Calculated properties

Compound; Symmetry; System; Functional; Result; experiment
ordered In0.5Ga0.5N; P-4m2; +4.5% uniaxial strain along [001]; GGA-PBEsol; volume 13.5 Å³ per atom; -
YPd3N2I2; Cc; -; r²SCAN; calculated band gap 0.00 eV; -
rhombohedral tungsten(IV) sulfide; -; -; GFN1-xTB (tight binding); volume 16.9 Å³ per atom; volume 17.74 Å³/atom (diffraction)
BaPbTi2O6; Fm-3m; -; LDA; lowest optical phonon at the zone centre (negative if imaginary) -125.1 cm⁻¹; -
cubic perovskite rubidium trifluorozincate; -; -1% biaxial strain in the (110) plane; PET-OMAD-S (machine-learned potential); volume 13.7 Å³ per atom; unstrained RbZnF3 (P63/mmc): volume 14.50 Å³/atom (diffraction)
1T-hafnium(IV) sulfide; P-3m1; +0.5% biaxial strain in the (0001) plane; GW (G0W0 from PBE); calculated smallest direct gap 2.843 eV; -
CuZnO2; P3m1; -; GGA-PBE; volume 12.1 Å³ per atom; -
ZrTiGe2Si2; P2; -; MACE-MPA-0 (machine-learned potential); volume 16.1 Å³ per atom; -